| formula | space group | measured | theory | remark | result |
|---|---|---|---|---|---|
| Mn$_2$PdAl | I4/mmm | - | r²SCAN | the magnetic order is undecided | largest atomic moment 3.89 μB; magnetisation 0.00 T; size of the spin polarisation at Fermi level 0.00 %; lead of parallel spins over the best other order -3 meV per magnetic atom |
| Rb2PtHg | P-3m1 | - | r²SCAN | - | density 6.26 g/cm³; energy above competing phases 10 meV/atom; cohesive energy 2.12 eV/atom; states at Fermi level 0.33 per eV per atom |
| VPO$_4$·2H$_2$O | P2$_1$/c | - | r2SCAN+U | the magnetic order is undecided | magnetic moment 0.17 μB per atom |
| (11$\bar{1}$)-oriented Ta$_{12}$B$_2$N$_5$ surface | Cm | - | r²SCAN | - | surface energy 3.10 J/m² |
| Li2RuVO6 | Pc | - | r²SCAN | - | density 4.57 g/cm³; energy above competing phases 39 meV/atom; cohesive energy 5.10 eV/atom |
| Cu$_5$ScO$_4$ | P4/mmm | - | r²SCAN | - | density 6.26 g/cm³; energy above competing phases 235 meV/atom; cohesive energy 4.60 eV/atom; states at Fermi level 0.17 per eV per atom |
| Cr$_5$B$_4$ | P$\bar{4}$m2 | - | r²SCAN | - | formation energy -0.37 eV per atom |
| LiNbO3-type MgGeO$_3$ | - | MgGeO3 (Pbca): optical gap = 5.68 eV (polycrystal, 295 K, diffuse reflectance) | r²SCAN | - | calculated band gap 3.58 eV |
| ReCoCu$_2$AuGe | Pmma | - | r²SCAN | - | density 12.96 g/cm³; energy above competing phases 104 meV/atom; cohesive energy 4.51 eV/atom; states at Fermi level 0.46 per eV per atom |
| Cu2FeS3 | Imm2 | - | r²SCAN | - | magnetic moment 0.00 μB per atom |
| (001)-oriented Sr$_2$NiN$_2$ surface | I4/mmm | - | r2SCAN+rVV10 | - | surface energy 0.84 J/m² |
| Hf$_3$Ti$_2$N$_6$ | C2/m | - | r²SCAN | - | formation energy -1.78 eV per atom |